La2ZnSn (space group Pmm2)
functional: optB88-vdW
density of states within about 0.2 eV of the Fermi energy: 0.603 states/eV per atom
avg. Fermi velocity v_F: 2.894 10⁵ m/s

ilmenite-type magnesium metagermanate, -1% strain applied along the [0001] axis
functional: r²SCAN
remark: without LO-TO splitting
maximum zone-center phonon frequency (no LO-TO splitting): 719 cm-1
experiment: unstrained MgGeO3 (R-3): highest zone-centre phonon 722 cm⁻¹ (powder, Raman and infrared spectroscopy)

Ga1 La1 Pt1 Zn2 (space group I4mm)
functional: PET-MAD-S 1.6 (machine-learned potential)
single-crystal elastic constant C44: 22.70 GPa
Voigt-Reuss-Hill Poisson ratio ν_VRH: 0.402
polycrystalline longitudinal sound velocity: 3.580 km/s
transverse sound velocity v_t of the polycrystalline aggregate: 1.450 km/s
elastic Debye temperature θ_D: 181.8 K

Rb2TeO2F4 (space group C2/m)
functional: r2SCAN+D4
static dielectric constant κ: 6.1

S2 Se2 Sn1 V1 (space group P-3m1), (0001) plane strained biaxially by +2%
functional: DFT-LDA
density of states within about 0.2 eV of the Fermi energy: 0.430 states/eV per atom
spin polarization near the Fermi level: 74.22 %
maximum local spin moment: 1.181 μB

Pt1 Ru1 Sc1 Zr1 (space group F-43m), (001) plane strained biaxially by +1%
functional: r²SCAN
remark: without LO-TO splitting
maximum zone-center phonon frequency (no LO-TO splitting): 259 cm-1

ZrAgZn2 (space group Fm-3m)
functional: rSCAN
density of states within about 0.2 eV of the Fermi energy: 0.431 states/eV per atom
avg. Fermi velocity v_F: 5.351 10⁵ m/s

Ge3 Hf3 N8 (space group R-3m), (11-20) plane strained biaxially by +3%
functional: r²SCAN
remark: without LO-TO splitting
maximum zone-center phonon frequency (no LO-TO splitting): 829 cm-1

Cu1 Ir2 Rh1 (space group P4mm)
functional: PET-OMat-S (machine-learned potential)
G_Hill: 132.2 GPa
Hill-averaged Young's modulus: 335.6 GPa
single-crystal elastic constant C11: 462.3 GPa
single-crystal elastic constant C12: 134.6 GPa
single-crystal elastic constant C13: 178.1 GPa
single-crystal elastic constant C33: 305.0 GPa

Ba2 La1 Nb1 O6 (space group I4/m), +1.6% strain applied along the [100] axis
functional: GGA-PBEsol
strain energy per atom: 1.495 meV per atom
stress along the uniaxial loading direction (positive for tension): 1.897 GPa

RuRhGa2 (space group Fm-3m)
functional: DFT-LDA
remark: doubtful
avg. Fermi velocity v_F: 7.828 10⁵ m/s

Hf3 Pt2 S1 Se9 (space group P3m1), +0.5% strain applied along the [1-100] axis
functional: RS-DDH+SOC
theoretical E_g (direct): 1.374 eV